Calculated properties

Within PBEsol, ordered ScTe0.5Se1.5 (No. 1) (-3% biaxial strain in the (010) plane) (remark: without LO-TO splitting) is found to have a top zone-centre optical mode of 290 cm-1.
VTaP2 (P-3m1) (on the lattice of VWP2) was studied in PBEsol, where its average DOS within approximately ±0.2 eV of the Fermi level equals 0.469 states/eV per atom, its free-carrier plasma energy averaged over all directions equals 3.388 eV, its Drude ħω_p (ab-plane component) equals 3.419 eV, its mean ρ0 × λ over crystal directions equals 15.78 10⁻¹⁶ Ω m², its in-plane ρλ product equals 15.23 10⁻¹⁶ Ω m² and its bulk resistivity × MFP, c direction equals 17.01 10⁻¹⁶ Ω m².
Within PBEsol, Mg2HgCd2S5 (No. 119) (at 1.5 GPa) is found to have an atomic volume of 23 Å³/atom.
Ba2AuCu (No. 160) (+2.4% uniaxial strain along [1-100]) was studied in r²SCAN+SOC, where its average DOS within approximately ±0.2 eV of the Fermi level equals 0.661 states/eV per atom and its mean magnitude of the group velocity on the Fermi surface equals 3.435 10⁵ m/s.
Within r²SCAN, EuGe2-type BaSi2 is found to have a lattice parameter a of 4.053 Å, a c of 5.376 Å, a density of 4.201 g cm⁻³, an average nearest-neighbor distance of 2.730 Å and an average distance from Ba to its 6 nearest neighbors of 3.310 Å. Experimentally, it has a = 4.047, c = 5.33 Å (experimental value quoted from Evers) and a density of 4.26 g/cm³ (high-pressure form, EuGe2 type).
LuOsSi3 (I4mm) (on the lattice of LaOsSi3) was studied in optPBE-vdW, where its lowest zone-center optical phonon frequency (negative if imaginary) equals 56.65 cm-1.
Within PBEsol, ordered ZnS0.8Te0.2 (No. 160) (remark: doubtful) is found to have a direction-averaged lattice contribution to the thermal conductivity at room temperature of 9.486 W m⁻¹ K⁻¹, a lattice contribution to the c-axis thermal conductivity at room temperature of 5.983 W m⁻¹ K⁻¹ and an average κL at room temperature (isotopically pure) of 9.884 W m⁻¹ K⁻¹.
Within PBEsol, ordered GaP0.5As0.5 (No. 156) (+1% biaxial strain in the (0001) plane) is found to have an atomic volume of 22 Å³/atom.
ordered ScTe0.5Se0.5 (No. 187) was studied in r²SCAN, where its room-temperature resistivity equals 51 micro-ohm cm.
Pb3MgSnS5 (No. 160) was studied in SCAN, where its calculated lowest direct band-gap energy E_dir equals 0.609 eV.
LiCuC2 (No. 123) was studied in SevenNet-l3i5 (machine-learned potential), where its GH equals 24.98 GPa, its Hill-averaged Young's modulus equals 65.45 GPa, its elastic tensor component C11 equals 70.54 GPa, its elastic tensor component C12 equals 26.32 GPa, its elastic tensor component C13 equals -8.68 GPa and its elastic tensor component C33 equals 490.3 GPa.
Mn2FeAl (P4/mmm) was studied in PBEsol+SOC, where its magnetic moment per atom equals 1.3 μB per atom.